YLaCl6 in P-6; HSE03; calculated minimum vertical band gap 5.311 eV
sodium antimonate in R-3, No. 148, lattice parameters set to NaBiO3 values; HSE06@PBE; calculated minimum vertical band gap 3.584 eV [measured: unstrained NaSbO3 (ilmenite, R-3): band gap 3.6 eV]
wurtzite aluminum antimonide in P63mc, No. 186, under biaxial strain of +1% in the (11-20) plane, other dimensions fixed; DFT (PBEsol); calculated minimum vertical band gap 0.915 eV [measured: unstrained AlSb (F-43m): smallest direct gap 2.22 eV]
BiSbSe3, isolated sheet; HSEsol; calculated minimum vertical band gap 1.319 eV
CdHgZnSe3 in Imm2, No. 44, ε_[100] = -1.5%, uniaxial; DFT (PBEsol) (remark: doubtful: the gap is so narrow that the bands may be crossed or inverted); calculated minimum vertical band gap 0.058 eV
HZO in P-4m2, No. 115, shear strain of +3.38% between the [110] and [001] directions; GW (G0W0 from PBEsol); calculated minimum vertical band gap 6.062 eV
GeSiO4 in Cmmm, No. 65, at 1.5 GPa; PBEsol+D3; calculated minimum vertical band gap 2.755 eV
Hf3SiO8 in C2/m, No. 12; DFT (PBE); calculated minimum vertical band gap 2.854 eV